Ag4BeGa3S8O32 (space group P1) by r2SCANh (remark: the magnetic order is undecided) -> maximum local magnetic moment 0.51 μB, magnetic polarization J 0.02 T
CsCl-type cobalt aluminide, neutral point defect V_Co by r²SCAN -> total magnetic moment difference (cell with one vacancy minus perfect cell) 1.66 μB
Pt6ZnSb (space group Fm-3m), (110) surface by r²SCAN -> specific surface energy 1.53 J/m²
GaSm3O6 (space group Cmc2_1), neutral point defect V_O by r²SCAN (remark: 4f moments left out) -> total magnetic moment difference (cell with one vacancy minus perfect cell) 0.00 μB
Ti4GaN3 (space group P6_3/mmc), point defect S_i by r²SCAN -> binding energy for single-S insertion -2.04 eV, ΔV_rel(S_i) 15.2 Å^3, net spin moment change of the simulation cell after inserting one sulfur atom 0.00 μB
Hg3Mg8SrSe12 (space group P1) by HSEsol -> net magnetization 0.00 μB/atom
Sn5Ni6Y3 (space group Immm) by r²SCAN -> formation energy per atom -0.52 eV atom⁻¹
HgGa4Sb4Te (space group R3m), (11-20) surface by the study of adsorption in HSE06 (starting from r2SCAN+rVV10's structures) -> ΔE_O* (HSE06) 0.92 eV, ΔE_S* (HSE06) -0.19 eV, difference in adsorption energies (O minus S) at the HSE06 level 1.11 eV
In2GeSe (space group P2_1/m) by r2SCAN+rVV10 -> net magnetization 0.00 μB/atom
Hg5Gd (space group Cmmm) by r²SCAN -> maximum local magnetic moment 7.19 μB, magnetic polarization J 0.00 T, unsigned degree of spin polarisation at E_F 0.00 %, min(E_non-FM) − E_FM -13 meV per magnetic atom
GaSr3Ge3 (space group Imm2), (001) surface by RPBE -> adsorption energy of atomic hydrogen at the GGA-RPBE level -0.18 eV, OH adsorption energy using the revised PBE functional of Hammer, Hansen and Nørskov -1.57 eV, ΔE_H* − ΔE_OH* from RPBE 1.39 eV
yttrium(III) telluride (space group Fddd) by HSE -> calculated min. direct gap 1.19 eV, calculated electronic band gap E_g with SOC included 0.86 eV
PbIn2Y (space group P4/mmm), (101) surface by r²SCAN -> specific surface energy 0.71 J/m²
TlErTe2 (space group R-3m), Ca on Er's site by the study of a defect (r2SCAN+rVV10, against HSE06's band edges) -> formation energy of the dopant with the Fermi level at midgap -0.78 eV
NbCoO4 (space group C2/m), element: Nb by r²SCAN -> mean Nb 3d5/2 core-level shift due to screening 1.52 eV
GaPt6Tb2 (space group C2/m) by r²SCAN -> incompressibility 170 GPa
Al2SnO5 (space group Cmcm) by r²SCAN -> ε_∞ 3.25, min ω_opt(Γ) 125 cm⁻¹, highest zone-centre vibrational frequency including the LO shift 917 cm⁻¹
α-tin monoxide (space group P4/nmm) by HSE -> V/N 18.1 Å³/atom; vs expt.: volume 18.13 Å³/atom (296 K, diffraction)
BiHgSb (space group C2/m), (110) surface by r2SCAN+rVV10 -> specific surface energy 0.37 J/m²
GaCd2CuTe4 (space group I-42m) by HSE -> calculated E_g 1.34 eV
ZrHf2GeO8 (space group I-42m) by HSE -> calculated min. direct gap 6.11 eV, ρ_calc 8.29 g/cc, energy relative to competing phases 15 meV atom⁻¹
Co3Fe2Si (space group P-3m1) by r²SCAN -> formation energy per atom -0.34 eV atom⁻¹
CuYTe2 (space group P3m1) by HSE -> calculated min. direct gap 2.10 eV
Al2Ag2Te3S (space group C2) by r²SCAN -> formation energy per atom -0.53 eV atom⁻¹